DFT results

With GGA-PBE, we obtain for L10 PtPd (P4/mmm) a lattice parameter a of 2.793 angstrom, a unit-cell edge length c of 3.944 angstrom, a density ρ of 16.27 g cm⁻³, a mean nearest-neighbour distance of 2.791 angstrom, a minimum distance from Pt to its nearest neighbors of 2.791 angstrom and a longest Pt bond length in the first coordination shell of 2.793 angstrom.

With PET-OMAD-S (machine-learned potential), we obtain for rhombohedral SbInSeTe2 (R3m, No. 160) (remark: doubtful: it includes the strain energy of another functional's geometry) a heat of formation of -0.25 eV atom⁻¹.

With LDA, we obtain for hexagonal zinc telluride (P6422, No. 181) (ε_biax = +2.25% in the (0001) plane) an elastic strain energy of 7.056 meV/atom and a ⟨σ_∥⟩ (tension positive) of 1.986 GPa.

Calculations on cubic PbMn6O8 (Fm-3m, No. 225) with PBE+U yield a lattice parameter a of 9.833 angstrom.

Calculations on rhombohedral VLiF3 (R-3, No. 148) with GGA-PBEsol yield a volume of 10.1 Å3/atom.

Calculations on NiCu2Al (P2/m) (+1% biaxial strain in the (001) plane, other dimensions held) with LDA yield a density of electronic states g(E) within roughly 0.2 eV on either side of the Fermi level of 0.455 states/eV per atom and an avg. Fermi velocity v_F of 5.317 10⁵ m/s.

With GGA-PBE, we obtain for t-zirconium(IV) oxide (shear strain of +2.25% between the [110] and [001] directions) an elastic strain energy of 0.252 meV/atom and a shear component of the stress tensor of 0.312 GPa.

Calculations on orthorhombic ordered Sn0.5Ge0.5Se (Pmc21, No. 26) (uniaxial strain ε = -2% along [100]) with rev-vdW-DF2 yield a lattice parameter a of 3.950 angstrom, a b of 4.528 angstrom, a unit-cell edge length c of 11.29 angstrom, a density ρ of 5.744 g cm⁻³, a mean nearest-neighbour distance of 2.630 angstrom and a minimum distance from Sn to its nearest neighbors of 2.784 angstrom.

Calculations on rhombohedral ordered Cd0.5Zn0.5Se (R3m, No. 160) with SCAN yield a theoretical lowest direct band-gap energy E_dir of 1.002 eV. In experiments on Cd0.5Zn0.5Se (alloy, F-43m), the band gap is 2.1 eV (experimental value quoted from Adachi's 2009 compilation).

With SevenNet-l3i5 (machine-learned potential), we obtain for DyBi2O4Cl (P4/mmm) a volume of 17.2 Å3/atom. When DyBi2O4Cl (P4/mmm) is measured, the volume is 16.52 Å³/atom (diffraction).

Calculations on orthorhombic VTi2ZrSi8 (Pmm2, No. 25) with MACE-MPA-0 (machine-learned potential) yield a lowest Γ-point phonon frequency excluding acoustic modes (imaginary reported as negative) of 98.16 cm-1.

With vdW-DF-cx, we obtain for orthorhombic titanium orthosilicate (Pmma, No. 51) (+2.25% biaxial strain in (001), no Poisson relaxation) (remark: doubtful) an effective mass of electrons of 1.35 m_0.

Calculations on monoclinic ordered Si0.125Ge0.875 (Cm, No. 8) with GFN1-xTB (tight binding) yield a density of electronic states g(E) within roughly 0.2 eV on either side of the Fermi level of 0.040 states/eV per atom.

Calculations on trigonal Ti2Si3C5 (P3m1, No. 156) (uniaxial strain ε = +1% along [0001]) with LDA yield a volume of 11.1 Å3/atom.

Calculations on an atomically thin sheet of Sn2TiZrS8 (biaxial strain ε_∥ = +1.5%) with LDA (remark: doubtful: the gap is so narrow that the bands may be crossed or inverted) yield a theoretical lowest direct band-gap energy E_dir of 0.132 eV.

With LDA, we obtain for rhombohedral AgLiH2 (R-3m, No. 166) a K_0 of 73 GPa.